Computed values

Experimentally, Cu (Fm-3m) has a volume of 11.81 Å³/atom (diffraction). According to PBE+D3(BJ), fcc Cu has a mean atomic volume of 11.3 Å3/atom.
At the GLLB-SC level, Hg2ZnTe3 (C2) shows an electron effective mass of 0.25 m₀.
At the SevenNet-l3i5+D3(BJ) (machine-learned potential) level, Al3InN4 (Amm2) (Imm2 atomic arrangement) shows a total-energy difference E − E(ordered P-43m) of 27.41 meV per atom.
At the MACE-MPA-0 (machine-learned potential) level, GaB5P6 (Cm) ((001) in-plane biaxial strain of -0.75%) shows a mean atomic volume of 12.7 Å3/atom.
At the GGA-PBEsol level, In2ScGa2AlN6 (Cm) shows an electron effective mass of 0.20 m₀.
At the PET-OMat-S (machine-learned potential) level, WMoCo6 (P-6m2) shows a formation energy of -0.08 eV per atom.
At the GGA-PBE level, CuAu-ordered AlGaAs2 (P-4m2) (-3% biaxial strain in the (110) plane) shows an energy relative to the unstrained structure of 15.18 meV per atom and a ⟨σ∥⟩ (tension positive) of -3.513 GPa.
At the LAK level, RuIr (R-3m) (applied [0001]–[1-100] shear of +3.6%) shows a density of states within about 0.2 eV of the Fermi energy of 0.923 states/eV per atom, an avg. Fermi velocity vF of 6.884 10⁵ m/s, an energy relative to the unstrained structure of 11.45 meV per atom and a shear stress component of 7.038 GPa.
Experimentally, unstrained Bi8Te9 (R-3m) has a volume of 34.02 Å³/atom (diffraction). At the GFN1-xTB (tight binding) level, Bi8Te9 (R-3m) (uniaxial [11-20] strain of +0.75%) shows a mean atomic volume of 30.9 Å3/atom.
According to HSE, Mg4TiSnO8 (P2/m) has a calculated energy band gap of 4.48 eV.
In the lab, unstrained TiH2 (Fm-3m) shows a band gap of 0 eV (metallic, no gap). At the GGA-PBEsol level, epsilon-TiH2 (I4/mmm) (+1% biaxial strain in the (110) plane, other dimensions held) shows a calculated energy band gap of 0.00 eV.
At the r²SCAN level, PbTi2SnO6 (P4/mmm) (pressure: 3 GPa) shows an a of 3.906 Å, a c of 7.811 Å, a density of 7.214 g/cm^3, an average nearest-neighbor distance ⟨dNN⟩ of 2.111 Å, a minimum distance from O to its nearest neighbors of 1.942 Å and a first-shell O bond distance (max.) of 1.963 Å.
According to GW (G₀W₀@PBE), Ga5AlN6 (P3m1) (ε_biax = +2.4% in the (0001) plane, all other strains zero) has a calculated energy band gap of 3.01 eV.
In experiments on PbO (Pbcm), the formation enthalpy is -1.126 eV/atom (massicot (yellow), 298.15 K). According to DFT-LDA, β-PbO (Pbcm) (started as Pca21) (remark: doubtful: it includes the strain energy of another functional's geometry) has a formation energy of -1.25 eV per atom.
At the GGA-PBEsol level, Cd5SSe2Te2 (R3m) (remark: without LO-TO splitting) shows a maximum zone-center phonon frequency (no LO-TO splitting) of 267 1/cm.
At the GW (G₀W₀@PBEsol) level, GaAlSbAs (R3m) shows a calculated energy band gap of 1.06 eV.
According to optB88-vdW, Sr3ZrHf2O9 (P4/mmm) ((001) in-plane biaxial strain of +3%) has a calculated energy band gap of 3.25 eV.
At the PET-OMAD-S+D3(BJ) (machine-learned potential) level, Zn2SSe (P-4m2) shows a B0 of 74 GPa.
At the PBE+U level, Rb3NiF5 (P4/mbm) shows a formation energy of -2.60 eV per atom.
At the PBE+D3(BJ) level, Sn2ZrTe3S2Se (P3m1) shows a formation energy of -0.58 eV per atom.
According to PBE+D3(BJ), Ga2TeSe (P-3m1) ((0001) in-plane biaxial strain of +1%) has a mean atomic volume of 27.6 Å3/atom.
When KInS2 (C2/c) is measured, the volume is 27.91 Å³/atom (diffraction). At the GGA-PBEsol level, KInS2 (R-3m) shows a mean atomic volume of 23.5 Å3/atom.
At the r²SCAN level, HfZr2TiN4 (Pmm2) shows an a of 3.120 Å, a length of lattice vector b of 5.384 Å, a c of 5.397 Å, a density of 8.514 g/cm^3, an average nearest-neighbor distance ⟨dNN⟩ of 2.223 Å and a minimum distance from N to its nearest neighbors of 2.200 Å.
According to WC, Zn2SeTe (P-6m2) has a density of states within about 0.2 eV of the Fermi energy of 0.224 states/eV per atom and an avg. Fermi velocity vF of 5.675 10⁵ m/s.